Compound; Symmetry; System; experimental value; Functional; Remark; Result
cubic Co4WTa; F-43m; -; -; MACE-MPA-0 (machine-learned potential); -; volume 12.4 Å3/atom
pyrochlore Mn2Y2O7; -; ferromagnetic; -; LDA+U; -; calculated bandgap energy 1.34 eV
orthorhombic Ir3RhO8; Cmmm; -; -; MACE-MPA-0 (machine-learned potential); without LO-TO splitting; top zone-centre optical mode 649 cm^-1
NbCrN; P4/nmm; -1.5% biaxial strain in the (001) plane; -; rev-vdW-DF2; -; "density of states within about 0.2 eV of the Fermi energy 0.369 states/eV per atom; elastic strain energy 11.82 meV atom⁻¹; average in-plane normal stress (+ tensile, − compressive) -11.59 GPa"
low quartz (silicon dioxide); -; -; -; BKS (force field); -; total-energy difference E − E_Fddd -28.54 meV atom⁻¹
hexagonal platinum monogermanide (PtGe); P63/mmc; -; -; DFT (PBEsol); -; "density 13.12 g/cm3; mean nearest-neighbour (NN) spacing 2.581 Å; cell parameter a 3.820 Å; c lattice constant 5.360 Å; shortest interatomic distance involving Pt 2.581 Å"
hexagonal WV4TaC6; P-6; ε_biax = +1.6% in the (0001) plane; -; DFT (PBEsol); -; volume 9.9 Å3/atom
Pb4C3Ge; P-4m2; -; -; DFT (PBEsol); -; "density 9.067 g/cm3; mean nearest-neighbour (NN) spacing 2.365 Å; cell parameter a 3.841 Å; c lattice constant 11.63 Å; average Pb-site bond length (first coordination sphere) 2.319 Å"
SnSiGe2; I-42d; -; -; r2SCAN meta-GGA; doubtful; electron effective mass m* 0.26 m_0
monoclinic ordered Ta0.5Nb0.5W; P2/m; -; -; DFT (PBEsol); -; "cell parameter a 2.786 Å; lattice constant b 4.521 Å; c lattice constant 5.306 Å; density 16.18 g/cm3; mean nearest-neighbour (NN) spacing 2.769 Å; angle β between the conventional lattice vectors a and c 99.98 °"
hexagonal ordered Ru2Ge0.5Si0.5; P-6m2; at the lattice parameters of Ni4GeSi; -; DFT (PBEsol); -; density of states within about 0.2 eV of the Fermi energy 1.045 states/eV per atom
orthorhombic WSnO5; Amm2; ε_biax = +2% in the (010) plane; -; MACE-MPA-0 (machine-learned potential); -; volume 14.9 Å3/atom
orthorhombic ZnSiH6; Imma; -; -; PET-OMat-S (machine-learned potential); -; enthalpy of formation 0.17 eV/atom
alpha-cadmium orthotellurate; -; ε_biax = +2% in the (001) plane; Cd3TeO6 (P21/c): a = 5.499, b = 5.639 Å (X-ray diffraction, on the paper's own axes); DFT (PBEsol); -; "cell parameter a 5.626 Å; lattice constant b 5.777 Å; c lattice constant 9.728 Å; density 7.270 g/cm3; mean nearest-neighbour (NN) spacing 2.047 Å; minimum first-shell distance around O 1.947 Å"
In3PAsSb; Cm; -; -; revPBE; doubtful: it includes the strain energy of another functional's geometry; enthalpy of formation -0.20 eV/atom
tetragonal SnTi2Ba3O9; P4/mmm; ε_biax = +0.8% in the (100) plane; -; DFT (PBE); -; electron effective mass m* 0.67 m_0
trigonal zirconium(IV) sulfide (ZrS2); P-3m1; -; bulk modulus = 32.7 GPa (powder, synchrotron XRD without pressure medium); DFT-LDA; -; bulk modulus K 45 GPa
monoclinic HgAgAsS3; Cc; -; -; DFT-LDA; doubtful; reciprocal of the direction-averaged inverse hole effective mass 0.670 m_0
NiSbSe4; P2/m; +2.25% biaxial strain in the (001) plane; -; TPSS; -; density of states within about 0.2 eV of the Fermi energy 0.465 states/eV per atom
trigonal ordered Sn0.5Si0.5C; P3m1; -; -; DFT (PBEsol); -; enthalpy of formation 0.41 eV/atom
monoclinic ordered Mg0.5Zn0.5SiO3; Cm; -; -; PBE0@PBE; -; calculated bandgap energy 6.39 eV
TiNbSe4; Cmmm; -; -; optB88-vdW; -; electronic DOS g(EF) 0.529 states/eV per atom
monoclinic Sc2GeSiO7; Cm; shear strain of +1.5% between the [010] and [001] directions; -; DFT (PBE); -; "mean nearest-neighbour (NN) spacing 1.764 Å; minimum first-shell distance around Sc 2.064 Å; longest Sc–neighbour distance in the first coordination sphere 2.252 Å"
trigonal ordered CoNiSi0.5Ge0.5; P3m1; -; -; PET-OMat-S (machine-learned potential); -; lowest zone-center optical phonon frequency (negative if imaginary) 101.4 cm^-1
In6PN5; P31m; -; -; r2SCAN meta-GGA; doubtful: the gap is so narrow that the bands may be crossed or inverted; calculated smallest direct gap 0.046 eV
trigonal AlBNP; P3m1; -; -; rev-vdW-DF2; -; density of states within about 0.2 eV of the Fermi energy 0.207 states/eV per atom
Ba3GeSe4; P4/mmm; -; -; DFT (PBEsol); -; enthalpy of formation -1.47 eV/atom
hexagonal tantalum diselenide (TaSe2); P63/mmc; -; volume = 21.58 Å³/atom (diffraction); DFT-LDA; -; volume 20.8 Å3/atom
CaMn2PAs; P3m1; -; -; DFT (PBE); -; net spin moment 0.00 μ_B/atom
SnSi3O8; P3m1; -; -; MACE-MPA-0+D3(BJ) (machine-learned potential); -; enthalpy of formation -2.49 eV/atom
orthorhombic ordered Hf0.25Zr0.5Ti0.25N; Pmm2; ε_biax = -1% in the (001) plane; -; PET-MAD-S 1.6 (machine-learned potential); -; volume 11.1 Å3/atom
W3MoSe6Te2; P-6m2; -; -; DFT (PBEsol); doubtful: the gap is so narrow that the bands may be inverted; electron effective mass m* 0.76 m_0